First-principles data

Mn3LiO6 (space group C2/m, #12) / TASK / magnetic moment: 1.00 μ_B/atom
iron mononitride (FeN) (space group I4/mmm, #139) / rMS-RPBEl / magnetic moment: 0.00 μ_B/atom
ZrVSi (space group P-62m) / GGA-PBEsol / magnetic moment: 0.11 μ_B/atom
C6H15Cl3CuN2O (space group Pna21, #33), under 1 GPa / rVV10 / magnetic moment: 0.04 μ_B/atom
CuPtF4 (space group Immm, #71), +3% [100] uniaxial strain / r²SCAN / magnetic moment: 0.11 μ_B/atom
Ag2NiPd9 (space group P4/mmm, #123), -3% biaxial strain parallel to (001) / GGA-PBEsol (remark: doubtful: the k-mesh, or the interpolation on it, may be too coarse) / magnetic moment: 0.11 μ_B/atom
NbTi2CrN4 (space group R3m, #160) / r²SCAN / magnetic moment: 0.28 μ_B/atom
Ir4MnLa2As3 (space group P-4m2, #115) / vdW-DF (remark: not the ground state) / magnetic moment: 0.23 μ_B/atom
MnTiCl6 (space group R-3) / HLE17 / magnetic moment: 0.62 μ_B/atom
Ni4Pd3Mn (space group I4/mmm, #139) / PBEsol+SOC / magnetic moment: 0.85 μ_B/atom
Ag2Sb2MnTe6 (space group C2/m) / r²SCAN / magnetic moment: 0.35 μ_B/atom
MnRh3Al2 (space group P4/mmm) / GGA-PBEsol (remark: not the ground state) / magnetic moment: 0.74 μ_B/atom
Mn2RhAuSb2 (space group P-4m2) / GGA-PBEsol / magnetic moment: 1.34 μ_B/atom
NaCrS2 (space group P-3m1) / WC / magnetic moment: 0.75 μ_B/atom
SnVTa2Se8 (space group P3m1, #156) / BEEF-vdW / magnetic moment: 0.09 μ_B/atom
Fe2Cu2Sr3O5Se2 (space group I4/mmm, #139) / GGA-PBEsol / magnetic moment: 0.55 μ_B/atom
Mn2CoSc3 (space group P4/mmm, #123) / DFT-LDA / magnetic moment: 0.66 μ_B/atom
Cu2Ni3 (space group R-3m, #166) / AM05 / magnetic moment: 0.28 μ_B/atom
Tl2MnSnTe4 (space group I-42m) / HSEsol / magnetic moment: 0.00 μ_B/atom
VSeS (space group R-3m, #166) / rev-vdW-DF2 / magnetic moment: 0.08 μ_B/atom
gamma-manganese sulfide (space group P63mc, #186) / mBEEF (remark: not the ground state) / magnetic moment: 2.50 μ_B/atom
Sn2Cu3NiCo2 (space group Pm, #6), +1% strain along [001], no Poisson relaxation / GGA-PBEsol / magnetic moment: 0.24 μ_B/atom
Co2NiTi (space group P4/mmm, #123), under 2.5 GPa / DFT-LDA / magnetic moment: 0.26 μ_B/atom
CoNiInSb (space group Pmma), -1.5% biaxial strain in the (100) plane / PBEsol+SOC / magnetic moment: 0.11 μ_B/atom
NiPt6Fe (space group P4/mmm, #123) / SCAN+rVV10 / magnetic moment: 0.71 μ_B/atom
Co6CrY (space group P4/mmm, #123) / GGA-PBEsol (remark: doubtful) / magnetic moment: 0.55 μ_B/atom
Al5Mn2Sc (space group I4/mmm, #139) / PBEsol+SOC / magnetic moment: 0.00 μ_B/atom
Fe9Se8 (space group Fm-3m, #225) / OFR2 (remark: doubtful) / magnetic moment: 0.88 μ_B/atom
VPbS3 (space group Cmc21, #36) / OFR2 / magnetic moment: 0.20 μ_B/atom
Na2HgMnCl6 (space group R3) / HSE / magnetic moment: 0.50 μ_B/atom
CuAl2-type iron distannide, +3% [100]/[001] shear strain / WC / magnetic moment: 0.51 μ_B/atom
CrTe2 (space group C2/m), spins 120° spiral / GGA-PBEsol / magnetic moment: 0.00 μ_B/atom [observed: CrTe2 (P-3m1): saturation moment per atom = 0.5667 μB]